Computed values

Task: estimate the PET-OMAD-S (machine-learned potential) result for Sr2CuWSe6 (Fm-3m).
Answer: volume per atom 24 Å³ per atom

Q: What does SevenNet-0 (machine-learned potential) give for a sheet of InCl?
A: The E_f is -0.9 eV per atom.

Q: What does rVV10 give for Mn2AsBr (P3m1)?
A: The volume per atom is 24 Å³ per atom.

Q: What does Stillinger-Weber (force field) give for wurtzite CdTe (P63mc) (at 0.5 GPa)?
A: The lowest zone-center optical phonon frequency (negative if imaginary) is 53.43 1/cm.

Q: What does MACE-MPA-0 (machine-learned potential) give for AgNi (P3m1)?
A: The lowest zone-center optical phonon frequency (negative if imaginary) is 48.85 1/cm.

Q: What does LDA give for Fe2CoMn (P4/mmm)?
A: The volume per atom is 10 Å³ per atom.

Task: estimate the GGA-PBEsol result for low-temperature 4H-strontium manganite (-1.5% biaxial strain in the (001) plane) (remark: not the ground state).
Answer: computed band gap Eg 0.4 eV
Experimentally, SrMnO3 (4H hexagonal perovskite, P63/mmc) has a band gap of 2.5 eV (film, UV-Vis transmission).

Q: What does GGA-PBEsol give for MgIr6Ga6 (P6/mmm) (on the lattice of MgCo6Ga6)?
A: The mean nearest-neighbour distance is 2.445 Å and the Ir-site bond length averaged over the 10 nearest neighbours is 2.478 Å.